First-principles data

Formula & Space group & System & Method & Result & experiment \\
\hline
SnSi$_{3}$C$_{4}$ & P3m1 & - & PBE & cell length a 3.219 Å; c-axis lattice parameter 10.60 Å; calculated density 4.382 g/cc; ⟨d$_{NN}$⟩ 1.916 Å & - \\
InAlN$_{2}$ & P3m1 & - & PBEsol & cell length a 3.307 Å; c-axis lattice parameter 5.449 Å; calculated density 5.463 g/cc; ⟨d$_{NN}$⟩ 1.953 Å; d$_{min}$(Al–first shell) 1.866 Å; first-shell Al bond distance (max.) 1.985 Å & - \\
Pb$_{2}$TiTaO$_{6}$ & P4/mmm & at 12 GPa & PBEsol & cell length a 3.918 Å; c-axis lattice parameter 7.830 Å; calculated density 10.21 g/cc; ⟨d$_{NN}$⟩ 2.094 Å; mean distance d$_{avg}$ of the 12 nearest atoms from the Pb site 2.773 Å & - \\
manganese(II) titanate-II & - & - & r2SCAN & cell length a 5.176 Å; c-axis lattice parameter 13.81 Å; calculated density 4.690 g/cc; ⟨d$_{NN}$⟩ 1.916 Å; d$_{min}$(Mn–first shell) 2.094 Å; first-shell Mn bond distance (max.) 2.245 Å & a = 5.205, c = 13.7 Å, density = 4.68 g/cm³ (LiNbO3 structure (MnTiO3-II)) \\
ScGaN$_{2}$ & P3m1 & - & PBE & cell length a 3.391 Å; c-axis lattice parameter 5.313 Å; calculated density 4.479 g/cc; ⟨d$_{NN}$⟩ 2.007 Å & - \\
TiNbVN$_{3}$ & Imm2 & - & PBE & cell length a 3.005 Å; lattice parameter b 4.287 Å; c-axis lattice parameter 9.110 Å; calculated density 6.614 g/cc; ⟨d$_{NN}$⟩ 2.101 Å; d$_{min}$(Nb–first shell) 2.144 Å & - \\
NiBi$_{2}$ & C2/m & -1.6% biaxial strain in the (001) plane & PBE & cell length a 12.86 Å; lattice parameter b 4.039 Å; c-axis lattice parameter 5.630 Å; calculated density 11.01 g/cc; ⟨d$_{NN}$⟩ 2.694 Å; d$_{min}$(Ni–first shell) 2.613 Å & - \\
HfZr$_{2}$CN$_{2}$ & C2/m & - & PBEsol & cell length a 16.79 Å; lattice parameter b 3.236 Å; c-axis lattice parameter 5.608 Å; calculated density 9.271 g/cc; ⟨d$_{NN}$⟩ 2.265 Å; cell angle beta (conventional cell) 109.5 degrees & - \\
BaCuZrO4 & I4mm & at 8 GPa & PBEsol & cell length a 3.748 Å; c-axis lattice parameter 12.61 Å; calculated density 6.677 g/cc; ⟨d$_{NN}$⟩ 2.062 Å & - \\
Sc$_{2}$PCl$_{3}$ & P4/mmm & +1.5% uniaxial strain along [110] & PBEsol & cell length a 5.178 Å; c-axis lattice parameter 4.934 Å; calculated density 2.853 g/cc; ⟨d$_{NN}$⟩ 2.508 Å; d$_{min}$(Cl–first shell) 2.467 Å; first-shell Cl bond distance (max.) 2.589 Å & - \\
orthorhombic platinum silicide & Pnma & - & r2SCAN & cell length a 5.612 Å; lattice parameter b 3.611 Å; c-axis lattice parameter 5.959 Å; calculated density 12.28 g/cc; ⟨d$_{NN}$⟩ 2.418 Å; d$_{min}$(Pt–first shell) 2.418 Å & a = 5.93 Å (oP8, on the paper's own axes), density = 12.394 g/cm³ (MnP type, X-ray density) \\
ZrVSe$_{4}$ & Pc & - & PBEsol & cell length a 6.235 Å; lattice parameter b 6.325 Å; c-axis lattice parameter 6.544 Å; calculated density 5.975 g/cc; ⟨d$_{NN}$⟩ 2.524 Å; cell angle beta (conventional cell) 99.39 degrees & - \\
Mo$_{4}$S$_{3}$Te$_{5}$ & P3m1 & - & rVV10 & cell length a 3.451 Å; c-axis lattice parameter 26.99 Å; calculated density 6.670 g/cc; ⟨d$_{NN}$⟩ 2.612 Å & - \\
Fe$_{2}$Co$_{3}$Ni$_{3}$ & P4mm & +3% biaxial strain in the (110) plane & PBEsol & cell length a 3.507 Å; c-axis lattice parameter 7.164 Å; calculated density 8.765 g/cc; ⟨d$_{NN}$⟩ 2.420 Å; d$_{min}$(Ni–first shell) 2.420 Å; first-shell Ni bond distance (max.) 2.538 Å & - \\
SrMn$_{7}$O$_{12}$ & Im$\bar{3}$ & - & PBE+U & cell length a 7.535 Å & - \\
Co$_{4}$SiGe$_{3}$ & R3 & +3% biaxial strain in the (0001) plane & PBE & cell length a 6.698 Å; c-axis lattice parameter 7.752 Å; calculated density 7.968 g/cc; ⟨d$_{NN}$⟩ 2.348 Å; d$_{min}$(Ge–first shell) 2.410 Å; first-shell Ge bond distance (max.) 2.963 Å & - \\
Ba$_{2}$ZrTiO$_{6}$ & P4/mmm & at 8 GPa & LDA & cell length a 4.010 Å; c-axis lattice parameter 7.953 Å; calculated density 6.619 g/cc; ⟨d$_{NN}$⟩ 2.125 Å; d$_{min}$(Zr–first shell) 2.005 Å; first-shell Zr bond distance (max.) 2.079 Å & - \\
Sn$_{2}$CGe & Pm & at 3 GPa & PBEsol & cell length a 6.173 Å; lattice parameter b 2.773 Å; c-axis lattice parameter 8.726 Å; calculated density 7.260 g/cc; ⟨d$_{NN}$⟩ 2.198 Å; d$_{min}$(Ge–first shell) 2.063 Å & - \\
PbSi$_{3}$C$_{2}$Ge$_{2}$ & P3m1 & - & PBE & cell length a 3.208 Å; c-axis lattice parameter 14.90 Å; calculated density 5.760 g/cc; ⟨d$_{NN}$⟩ 2.206 Å & - \\
NaH$_{2}$OCl & Cmcm & at 1.5 GPa & PBEsol & cell length a 7.815 Å; lattice parameter b 8.136 Å; c-axis lattice parameter 8.154 Å; calculated density 1.959 g/cc; ⟨d$_{NN}$⟩ 1.475 Å; d$_{min}$(O–first shell) 0.995 Å & - \\
Zr$_{2}$Nb$_{2}$WC$_{5}$ & R$\bar{3}$m & - & PBE & cell length a 3.218 Å; c-axis lattice parameter 39.28 Å; calculated density 8.659 g/cc; ⟨d$_{NN}$⟩ 2.255 Å & - \\
BaCo$_{2}$Al$_{9}$ & P6/mmm & - & PBE & cell length a 7.916 Å; c-axis lattice parameter 3.973 Å & a = 7.91, c = 3.94 Å \\
EuPtGa$_{4}$ & P2$_{1}$/m & - & PBE+U & cell length a 4.382 Å; lattice parameter b 6.707 Å; c-axis lattice parameter 8.347 Å; cell angle beta (conventional cell) 105.0 degrees & - \\
W4Se3Te5 & Pm & - & r2SCAN+D3(BJ) & cell length a 6.128 Å; lattice parameter b 3.425 Å; c-axis lattice parameter 13.79 Å; calculated density 9.238 g/cc; ⟨d$_{NN}$⟩ 2.652 Å; cell angle beta (conventional cell) 91.08 degrees & - \\
Ge2SiN4 & Cc & +1.5% biaxial strain in the (100) plane & PBEsol & cell length a 6.673 Å; lattice parameter b 9.590 Å; c-axis lattice parameter 5.874 Å; calculated density 4.989 g/cc; ⟨d$_{NN}$⟩ 1.791 Å; d$_{min}$(Ge–first shell) 1.829 Å & - \\
RuIr & P-6m2 & - & PBEsol & cell length a 2.708 Å; c-axis lattice parameter 4.307 Å; calculated density 17.81 g/cc; ⟨d$_{NN}$⟩ 2.661 Å; d$_{min}$(Ir–first shell) 2.661 Å; first-shell Ir bond distance (max.) 2.708 Å & - \\
Ca$_{2}$Ni$_{6}$P$_{5}$ & I4/mmm & at 2 GPa & PBEsol & cell length a 3.807 Å; c-axis lattice parameter 23.50 Å; calculated density 5.725 g/cc; ⟨d$_{NN}$⟩ 2.343 Å; d$_{min}$(Ni–first shell) 2.230 Å; first-shell Ni bond distance (max.) 2.692 Å & - \\
WC-type tantalum arsenide & - & +3% biaxial strain in the (0001) plane & PBE & cell length a 3.519 Å; c-axis lattice parameter 3.407 Å; calculated density 11.63 g/cc; ⟨d$_{NN}$⟩ 2.652 Å; d$_{min}$(Ta–first shell) 2.652 Å; first-shell Ta bond distance (max.) 2.652 Å & - \\
Pb$_{2}$TiSnO$_{6}$ & Pmm2 & -1% biaxial strain in the (100) plane & PBEsol & cell length a 4.027 Å; lattice parameter b 7.856 Å; c-axis lattice parameter 4.104 Å; calculated density 8.658 g/cc; ⟨d$_{NN}$⟩ 2.045 Å; d$_{min}$(Ti–first shell) 1.781 Å & - \\
Ga$_{4}$TeSe$_{3}$ & P3m1 & +0.8% biaxial strain in the (0001) plane & PBE+D3(BJ) & cell length a 3.888 Å; c-axis lattice parameter 15.90 Å; calculated density 5.132 g/cc; ⟨d$_{NN}$⟩ 2.491 Å; d$_{min}$(Ga–first shell) 2.438 Å; first-shell Ga bond distance (max.) 2.626 Å & - \\
MnSnN$_{2}$ & P3m1 & +1.5% biaxial strain in the (0001) plane & rev-vdW-DF2 & cell length a 3.197 Å; c-axis lattice parameter 6.819 Å; calculated density 5.548 g/cc; ⟨d$_{NN}$⟩ 1.942 Å; d$_{min}$(N–first shell) 1.837 Å; first-shell N bond distance (max.) 1.892 Å & - \\
CoFeGa$_{4}$O$_{8}$ & F$\bar{4}$3m & at 9 GPa & PBEsol & cell length a 8.237 Å; calculated density 6.199 g/cc; ⟨d$_{NN}$⟩ 1.946 Å; mean distance d$_{avg}$ of the 4 nearest atoms from the Co site 1.934 Å & - \\